Calculated properties

Mo3 N6 Nb1 Ti2 (R3, no. 146) was studied in vdW-DF-cx (remark: doubtful: it includes the strain energy of another functional's geometry), where its enthalpy of formation equals -1.13 eV/atom.
Within HSE06 hybrid DFT, Al2 Cu1 Ti1 (P4/mmm, no. 123) (remark: doubtful: it includes the strain energy of another functional's geometry) is found to have an enthalpy of formation of -0.41 eV/atom.
Sr2GeI6 (R-3m) was studied in optPBE-vdW, where its enthalpy of formation equals -1.59 eV/atom.
Within r²SCAN+D3(BJ), Hg1 S3 Zn2 (C2, no. 5) (remark: doubtful: it includes the strain energy of another functional's geometry) is found to have an enthalpy of formation of -0.67 eV/atom.
Co3 V1 Zn2 (P4/mmm, no. 123) was studied in optB88-vdW (remark: doubtful: it includes the strain energy of another functional's geometry), where its enthalpy of formation equals -0.12 eV/atom.
Within vdW-DF, Mg3 S4 Sn1 (P4/mmm, no. 123) is found to have an enthalpy of formation of -1.32 eV/atom.
Bi4 Ir4 S3 Se1 (R3, no. 146) was studied in HSE06 hybrid DFT, where its enthalpy of formation equals -0.40 eV/atom.
Cu3 Ir2 Pt1 (P6̄m2, no. 187) was studied in HSE06 hybrid DFT, where its enthalpy of formation equals 0.03 eV/atom.
Al2 B2 Ga1 P5 (Cm, no. 8) was studied in DFT (PBEsol), where its enthalpy of formation equals -0.31 eV/atom.
Ag1 Rh2 V1 (Ama2, no. 40) was studied in vdW-DF-cx (remark: doubtful: it includes the strain energy of another functional's geometry), where its enthalpy of formation equals -0.06 eV/atom.
Hg5 S1 Se2 Te2 (R3m, no. 160) was studied in rVV10, where its enthalpy of formation equals -0.07 eV/atom.
Within PET-OMat-S (machine-learned potential), PbSeS (Pmn21) is found to have an enthalpy of formation of -0.28 eV/atom.
MgScNO (P4/mmm) was studied in HSE06 hybrid DFT, where its enthalpy of formation equals -2.41 eV/atom.
N1 Pd1 Sr2 Zn1 (P4/mmm, no. 123) was studied in PET-MAD-S 1.6 (machine-learned potential), where its enthalpy of formation equals -0.54 eV/atom.
Within SG4, Sc2ZnAl (P4/mmm) is found to have an enthalpy of formation of -0.43 eV/atom.
Within SCAN, Br4 I2 K2 Te1 (C2/m, no. 12) (remark: doubtful: it includes the strain energy of another functional's geometry) is found to have an enthalpy of formation of -1.20 eV/atom.
Within PBEsol+D3, Cd2 Hg2 Se3 Te1 (R3m, no. 160) is found to have an enthalpy of formation of -0.27 eV/atom.
As1 Cu2 Ge4 Sb5 (Cm, no. 8) was studied in HSE06 hybrid DFT, where its enthalpy of formation equals 0.03 eV/atom.
Within rev-vdW-DF2, Ag2 Ga1 S1 Se3 Tl1 (P1, no. 1) (remark: doubtful: it includes the strain energy of another functional's geometry) is found to have an enthalpy of formation of -0.29 eV/atom.
YZrLi2 (Fm-3m) was studied in SevenNet-l3i5 (machine-learned potential), where its enthalpy of formation equals 0.32 eV/atom.
C1 Ge1 Si6 (Cm, no. 8) was studied in r2SCAN meta-GGA, where its enthalpy of formation equals 0.15 eV/atom.
Within HSE06 hybrid DFT, As1 Cu3 Se4 (P4̄3m, no. 215) (remark: doubtful: it includes the strain energy of another functional's geometry) is found to have an enthalpy of formation of -0.20 eV/atom. As measured, As1 Cu3 Se4 (I-42m) has a formation enthalpy of -150 kJ/mol (at 298 K, by electromotive force measurements).
O4 Si1 Zr1 (I4̄m2, no. 119) was studied in rMS-RPBEl, where its enthalpy of formation equals -2.95 eV/atom. Measurements on O4 Si1 Zr1 (zircon, I41/amd) find a formation enthalpy of -2023.8 kJ/mol (298 K).
Cu4SnPbTe6 (Cm) was studied in PET-OMat-S (machine-learned potential), where its enthalpy of formation equals -0.13 eV/atom.
Sr2AgAuAsPO8 (Amm2) was studied in MACE-MPA-0 (machine-learned potential), where its enthalpy of formation equals -1.97 eV/atom.
Within PET-MAD-S 1.6 (machine-learned potential), S2 Se2 Sn1 Zn3 (Cmmm, no. 65) is found to have an enthalpy of formation of -0.51 eV/atom.
Bi2 F1 Lu1 O4 (C2/m, no. 12) was studied in SevenNet-l3i5 (machine-learned potential), where its enthalpy of formation equals -2.17 eV/atom.
Within PET-OMat-S (machine-learned potential), C1 N5 Ta4 Ti2 (P3m1, no. 156) is found to have an enthalpy of formation of -1.14 eV/atom.
Ca1 Y1 Zn1 (I4mm, no. 107) was studied in DFT (PBEsol), where its enthalpy of formation equals -0.16 eV/atom.
Al1 Cu6 Zr1 (P4/mmm, no. 123) was studied in r2SCAN meta-GGA, where its enthalpy of formation equals -0.06 eV/atom.
V2MoO8 (Cmm2) was studied in r2SCAN meta-GGA, where its enthalpy of formation equals -2.29 eV/atom.
Ag1 Na1 S1 (Cmme, no. 67) was studied in PBEsol+D3(BJ) (remark: doubtful: it relaxed to a cell whose proportions differ from the given one's by over 8%), where its enthalpy of formation equals -0.64 eV/atom.